Calculated properties

r²SCAN+rVV10 run on HfZrO₄ in P-1 finished: bulk modulus = 182 GPa
r2SCAN meta-GGA run on Ag2BeSiTe4 in I-4 finished: average volume per atom = 28 A^3/atom
r2SCAN meta-GGA run on Sr₂SiO₄ in P-3m1 finished: ρ = 3.86 g/cc, decomposition energy ΔE_d (compound minus competing phases) = 187 meV per atom, cohesive energy E_c = 5.91 eV per atom; vs experiment: Sr2SiO4 (phase not stated): density = 4.506 g/cm³
HSE06 hybrid DFT run on AgPd₂Se₃ in P-3m1 finished: theoretical band gap = 0.2 eV
r2SCAN meta-GGA run on HfTi3 in P6/mmm, no spin finished: E_form = 0.0 eV per atom
r²SCAN+rVV10 run on AsF5 in P63/mmc, (11-21) surface finished: surface energy γ = 0.1 J m-2
r²SCAN+U run on HfV₃O₉ in Ama2 finished: ρ = 3.22 g/cc, decomposition energy ΔE_d (compound minus competing phases) = 75 meV per atom
r2SCAN meta-GGA run on rocksalt FeH finished: E_form = 0.1 eV per atom
r2SCAN meta-GGA run on Y₄Si₃(3 1 0) in I-43d finished: surface energy γ = 1.4 J m-2
r2SCAN meta-GGA run on V₅Cr₄Ru in R-3m finished: ρ = 7.27 g/cc, decomposition energy ΔE_d (compound minus competing phases) = 37 meV per atom, cohesive energy E_c = 4.48 eV per atom, electronic DOS g(E_F) = 0.64 per eV per atom
r2SCAN meta-GGA run on MgCN₂ in R-3m finished: average volume per atom = 11 A^3/atom
r2SCAN meta-GGA run on Y₂ScN₃ in P-3m1 finished: ρ = 5.40 g/cc, decomposition energy ΔE_d (compound minus competing phases) = 52 meV per atom, cohesive energy E_c = 6.42 eV per atom
r²SCAN+U run on Y₃Al₃V₂O₁₂ in Ia-3d (remark: the magnetic order is undecided) finished: largest local moment = 1.56 Bohr magnetons, saturation magnetization = 0.21 T, energy advantage of parallel spin alignment over the best alternative arrangement = 0.0 meV per magnetic atom
r2SCAN meta-GGA run on YFe8In4 in I4/mmm finished: shear elastic modulus = 57 GPa, elastic modulus (E) = 146 GPa
r²SCAN+rVV10 run on Pb₃O₄ in Pbam finished: E_form = -1.2 eV per atom; vs experiment: Pb3O4 (P42/mbc): formation enthalpy = -718 kJ/mol (298 K)
r2SCAN meta-GGA run on Fe3B4 in Immm finished: average volume per atom = 8 A^3/atom
diffusion Monte Carlo on cohesion (with LDA's fixed nodes, against r²SCAN) run on stillwellite-type CaBPO₅ finished: DMC correction to the cohesive energy = -0.05 eV per atom
a learned potential, quasi-harmonic to first order, on a structure that the potential relaxed and DFT didn't run on MgAl₂O₄ spinel in Fd-3m finished: MLIP-predicted c-axis CTE at 300 K = 5.3 ppm/K; vs experiment: linear thermal expansion coefficient = 7.6 10⁻⁶/K (cubic, 298 K)
r2SCAN meta-GGA run on Sc₅Te₂ in Cmcm, no spin finished: bulk modulus = 71 GPa
r2SCAN meta-GGA run on DyNiGe in Pnma finished: E_form = -0.8 eV per atom
HSE06 hybrid DFT run on Cs2LiVO4 in Cmc21 finished: theoretical minimum direct band gap = 5.70 eV, theoretical fundamental gap including spin–orbit effects = 5.63 eV; vs experiment: optical gap = 3.7 eV (at an unstated temperature, by diffuse reflectance, on a polycrystalline sample)
r²SCAN+rVV10 run on Ge₃Se₂S in C2/m finished: net magnetic moment μ = 0.0 μB per atom
HSE06 hybrid DFT run on Mg₂ZnTe₃ in Cmc2₁ finished: theoretical minimum direct band gap = 3.03 eV
HSE06 hybrid DFT run on LiC3O3N3H3Cl in R3m finished: theoretical band gap = 6.4 eV
r²SCAN+rVV10 run on Na₂SiP₂(0 1 0) in Ibam finished: surface energy γ = 0.4 J m-2
r2SCAN meta-GGA run on Ag₂Au₂In in C2/m finished: ρ = 13.25 g/cc, decomposition energy ΔE_d (compound minus competing phases) = 24 meV per atom, cohesive energy E_c = 3.12 eV per atom, electronic DOS g(E_F) = 0.27 per eV per atom
r2SCAN meta-GGA run on Na4SnO3 in Cc, (10-1) surface finished: surface energy γ = 0.5 J m-2
r2SCAN meta-GGA run on HfTi₃N in Pm-3m finished: shear elastic modulus = 77 GPa, elastic modulus (E) = 200 GPa
r2SCAN meta-GGA run on Fe₅Ge₂ in R-3m finished: bulk modulus = 146 GPa
PBEsol+DMFT at 600 K with a fixed double counting run on Y2OsGa3 in Cm, double counting: fixed, bands: pbesol, kelvin: 600 finished: magnetic-ion character at the poorer band edge in DMFT, set to 0 if gapless or if a wide band determines the gap = 0.00 %
r2SCAN meta-GGA run on Mg4HgS5 in I4/m, (001) surface finished: surface energy γ = 0.4 J m-2
r2SCAN meta-GGA run on Ti₃PbC in Cmcm finished: ρ = 7.55 g/cc, decomposition energy ΔE_d (compound minus competing phases) = -25 meV per atom, cohesive energy E_c = 5.48 eV per atom, electronic DOS g(E_F) = 0.57 per eV per atom